| Compound | Space group | System | Theory | Computed smallest direct gap [eV] | measured |
|---|---|---|---|---|---|
| rock-salt ZnO | Fm-3m | (001) surface, 8.5 Å film | GLLB-SC | 3.532 | bulk ZnO (adamantine, P63mc): band gap = 3.3 eV (300 K) |
| Al₃P₂As | Pmn2₁, orthorhombic | (100) surface plane, 5.9 Å film | DFT-LDA | 0.481 | - |
| PbSnSeTe | R3m | (11-20) surface, 4.4 Å film | DFT-LDA | 1.120 | - |
| Bi2Sb2Se3STe2 | Pm | - | HSE06+D3(BJ) | 0.915 | - |
| aluminum nitride | - | (101̄0) surface plane, 16.3 Å film | DFT (PBE) | 2.830 | bulk AlN (P63mc): band gap = 6.28 eV |
| bismuth telluride | R3̄m, rhombohedral | two-dimensional (2D) nanosheet, 2 layers | PBE+D3(BJ) | 0.597 | bulk Bi2Te3 (R-3m): smallest direct gap = 0.18 eV |
| ordered Sc₀.₅Al₀.₅N | C2/m, monoclinic | - | HSE03 | 2.643 | - |
| lead tetrafluoride | I4/mmm, tetragonal | two-dimensional (2D) nanosheet, 1 layer | r²SCAN+rVV10 | 3.497 | - |
| ordered Sr₀.₂Ca₀.₈S | R3̄m, rhombohedral | (112̄0) surface plane, 8.1 Å film | DFT (PBEsol) | 2.415 | - |
| Al₂GeSiO₇ | Cm, monoclinic | (010) surface plane, 11.8 Å film | revPBE | 3.168 | - |
| tetragonal stannous fluoride | - | (001) surface plane, 10.3 Å film | HSE06@PBE | 3.890 | - |
| BiSbSeTe₂ | P2₁/m, monoclinic | two-dimensional (2D) nanosheet, 2 layers | HSE06 hybrid DFT | 0.795 | - |
| w-BN | P63mc | - | HSE06 hybrid DFT | 9.981 | BN (hexagonal (layered), P63/mmc): smallest direct gap = 6.42 eV (film, 300 K, photocurrent excitation spectroscopy) |
| SnSSe | P3m1, trigonal | two-dimensional (2D) nanosheet, 3 layers | PBE0@PBE | 2.446 | - |
| ordered ZnS₀.₅Se₀.₅ | R3m, rhombohedral | (112̄0) surface plane, 5.9 Å film | DFT-LDA | 2.454 | - |
| orthorhombic germanium monosulfide | Pnma, orthorhombic | two-dimensional (2D) nanosheet, 1 layer | rev-vdW-DF2 | 1.660 | bulk GeS (Pnma): smallest direct gap = 1.6 eV (single crystal, room-temperature absorption) |